## Mo4Rh3Pt (Fmm2, no. 42)
r2SCAN results
mean atomic volume: 14.6 Å3/atom

## In2Al2PAs3 (P-4m2, no. 115), +2% biaxial strain in the (110) plane
PBEsol+D4 results
strain energy per atom: 5.470 meV/atom
mean biaxial stress (tension positive): 1.767 GPa

## CdHgZn2Te4 (I-4, no. 82)
PBEsol results
ΔEf: -0.33 eV per atom

## Cs2N3I (P4/mbm, no. 127)
rMS-RPBEl results
remark: doubtful
hole conductivity effective mass (directional harmonic mean): 6.118 m₀

## FrYSe2 (R-3m, no. 166), -1.6% uniaxial strain along [11-20]
PBEsol results
strain energy per atom: 1.392 meV/atom
axial stress under uniaxial loading (tensile positive): -0.881 GPa

## MgCr2SnO6 (R3, no. 146)
r2SCAN results
largest single-site spin moment (m_max): 2.602 μ_B

## AuAl (P4/nmm, no. 129)
r2SCAN results
unit-cell edge length a: 3.568 Å
c: 5.266 Å
calculated density: 11.09 g cm⁻³
⟨dNN⟩: 2.568 Å
lab value: AuAl (distorted MnP (B31) type, P21/m): density = 11 g/cm³ (X-ray density, Guinier X-ray diffraction)

## LaZrAu2Ge2 (P-3m1, no. 164)
PBEsol results
remark: without LO-TO splitting
top zone-centre optical mode: 202 cm-1

## Mg4Pd3In (P4/mmm)
PET-OMAD-S (machine-learned potential) results
remark: doubtful: it relaxed to a cell whose proportions differ from the given one's by over 8%; without LO-TO splitting
top zone-centre optical mode: 298 cm-1

## BaHfP2O8 (C2/m)
GW (G₀W₀@HSE06) results
calculated minimum direct energy gap: 8.219 eV

## ZrRuPdSi2 (I-4m2, no. 119)
SevenNet-0 (machine-learned potential) results
mean atomic volume: 15.8 Å3/atom

## SnZnSe2 (P63mc)
optB88-vdW results
ΔEf: -0.52 eV per atom

## CuAu-ordered Ga2AsP (P-4m2, no. 115)
r2SCAN+D3(BJ) results
mean atomic volume: 21.4 Å3/atom

## InAl2P3 (Imm2, no. 44)
r2SCAN results
remark: without LO-TO splitting
top zone-centre optical mode: 443 cm-1

## BaCaCu4Si4 (Cmmm)
r2SCAN results
remark: without LO-TO splitting
top zone-centre optical mode: 354 cm-1

## Pd (Fm-3m, no. 225), +3.6% uniaxial strain along [110]
AM05 results
electronic density of states near the Fermi level (within about 0.2 eV): 2.133 states/eV per atom
⟨vF⟩: 3.045 10⁵ m/s
Drude ħω_p (rms average over x, y and z): 7.570 eV
orientation-averaged ρλ product: 3.995 10⁻¹⁶ Ω m²
strain energy per atom: 6.798 meV/atom
axial stress under uniaxial loading (tensile positive): 3.568 GPa
lab value: unstrained Pd (Fm-3m): plasma energy = 6.5 eV (crystalline, Drude fit)

## KGaSnS4 (I-4), -1.5% biaxial strain in the (001) plane
rev-vdW-DF2 results
mean atomic volume: 27.8 Å3/atom

## Cu2ZnSnS4 (I-42m)
r2SCAN results
softest optical mode frequency at q = 0 (negative if unstable): 75.18 cm-1
orientation-averaged phonon thermal conductivity at room temperature: 9.820 W/m-K
κL (⊥ c, 300 K): 10.14 W/m-K
κL,c(300 K): 9.184 W/m-K
average κL at room temperature (isotopically pure): 9.945 W/m-K
lab value: thermal conductivity = 3 W/(m K) (300 K, measured total conductivity of a poor electrical conductor)

## ScAlCO (P63mc, no. 186), -1.6% uniaxial strain along [1-100]
PBEsol results
strain energy per atom: 3.028 meV/atom
axial stress under uniaxial loading (tensile positive): -5.131 GPa

## FeGe2 (I4/mcm, no. 140), +2.4% biaxial strain in the (110) plane
HSEsol results
calculated bandgap energy: 0.00 eV
lab value: unstrained FeGe2 (I4/mcm): band gap = 0 eV (metallic, no gap)

## BaHfSiO5 (C2/c, no. 15)
optB86b-vdW+U results
calculated bandgap energy: 4.33 eV

## Mn6Bi3SeS2 (C2/m, no. 12)
PBEsol results
net magnetic moment μ: 1.69 Bohr magnetons per atom

## Zr3Hf2AlC2 (P3m1, no. 156), on the lattice of Zr3Ta2AlC2
OFR2 results
electronic density of states near the Fermi level (within about 0.2 eV): 0.399 states/eV per atom

## Rb2NaLiZn2O4 (Cm, no. 8)
PBEsol results
remark: doubtful
hole conductivity effective mass (directional harmonic mean): 1.250 m₀